DFT results

NaAsSe2 (space group R-3m)
functional: PBEsol+D3(BJ)
calculated bandgap: 0.77 eV
experimental value: NaAsSe2 (Pc): band gap 1.75 eV (powder, optical absorption edge)

magnesium germanium nitride (MgGeN2) (space group No. 160)
functional: DFT (PBEsol)
remark: doubtful
minimum first-shell coordination distance d_min of Ge: 1.774 Å
maximum first-shell bond length around germanium: 1.774 Å

ordered AlP0.2As0.8 (space group No. 8), in the Ga5PAs4 lattice
functional: DFT (PBEsol)
average nearest-neighbor distance: 2.420 Å
mean Al-site bond distance (CN = 4): 2.432 Å

In2SrBaO5 (space group No. 9), under uniaxial strain of +1.5% in the [100] direction
functional: HSE06@PBE
calculated bandgap: 2.18 eV

SnSi7 (space group I-42m)
functional: r2SCAN+rVV10
bulk elastic modulus: 90 GPa

LuPrSn6 (space group P4/mmm), +0.8% biaxial strain in the (001) plane
functional: DFT (PBE)
length of lattice vector a: 4.781 Å
cell length c: 9.262 Å
mass density: 8.065 g cm⁻³
average nearest-neighbor distance: 3.309 Å
minimum first-shell coordination distance d_min of Sn: 3.289 Å
maximum first-shell bond length around tin: 3.381 Å

PtZrS4 (space group No. 12), (100) biaxial strain, ε = -1.5%
functional: PET-OMat-S+D3(BJ) (machine-learned potential)
volume: 19.8 Å3/atom

Ni2PtPdCo2 (space group No. 156), under uniaxial strain of +0.8% in the [0001] direction
functional: SevenNet-0 (machine-learned potential)
strain energy: 0.753 meV/atom
uniaxial stress (+ tensile, − compressive): 2.401 GPa